Simulation summary

| crystal | space group | case | method | result | expt. |
|---|---|---|---|---|---|
| tetragonal Al2 Ir3 Sc1 | #123 | - | vdW-DF-C09 | density of states within about 0.2 eV of the Fermi level 0.267 states/eV per atom | - |
| orthorhombic Cd1 In1 Mn1 | #47 | constrained to the MnInAl lattice | DFT (PBEsol) | density of states within about 0.4 eV of the Fermi level 0.724 states/eV per atom; highest zone-centre vibration of the computed cell 311.4 cm⁻¹; largest spin moment on one atom 2.335 μB | - |
| orthorhombic Hf3 Mg3 Ni1 Pd5 | #35 | under 4 GPa pressure | r2SCAN meta-GGA | lattice constant a 4.539 Å; lattice constant b 13.63 Å; lattice constant c 6.395 Å; density 10.06 g/cm³; mean distance to the nearest neighbour 2.717 Å; shortest distance from Mg to its first shell of neighbours 2.746 Å | - |
| orthorhombic Hf1 Pt1 Zn1 | #63 | - | rMS-RPBEl | volume 17 Å³/atom | - |
| tetragonal Al2 Ga1 P3 | #119 | +2.4% uniaxial deformation along [001] | r2SCAN meta-GGA | lattice constant a 3.839 Å; lattice constant c 16.77 Å; density 2.911 g/cm³; mean distance to the nearest neighbour 2.373 Å; shortest distance from Al to its first shell of neighbours 2.373 Å; longest distance from Al to its first shell of neighbours 2.376 Å | - |
| half-Heusler LiCdSb | - | - | DFT-LDA | theoretical smallest direct gap 0.355 eV | - |
| orthorhombic Ni1 Rh2 | #71 | - | DFT (PBEsol) | volume 13 Å³/atom | - |
| MgLi2SnSe4 | I-4 | - | HSE06 hybrid DFT | theoretical band gap 2.8 eV | MgLi2SnSe4 (orthorhombic diamond-like, Pmn21): band gap 2.62 eV (powder, 300 K, UV-vis-NIR diffuse reflectance) |
| rhombohedral Al3 La2 Zn1 | #166 | constrained to the Sc2ZnAl3 lattice | SCAN+rVV10 | density of states within about 0.2 eV of the Fermi level 0.368 states/eV per atom | - |
| TiTa4Mo | P-1 | - | DFT (PBEsol) | lattice constant a 3.209 Å; lattice constant b 5.357 Å; lattice constant c 6.547 Å; density 14.13 g/cm³; mean distance to the nearest neighbour 2.760 Å; mean distance from Ti to its 8 nearest neighbours 2.813 Å | - |
| hexagonal Al1 Pt1 Sr1 | #189 | - | PET-OMAD-S (machine-learned potential) | lowest optical phonon at the zone centre (negative if imaginary) 63.64 cm⁻¹ | - |
| rhombohedral Br6 In1 Sr2 Tl1 | #146 | - | MACE-MPA-0 (machine-learned potential) | volume 40 Å³/atom | - |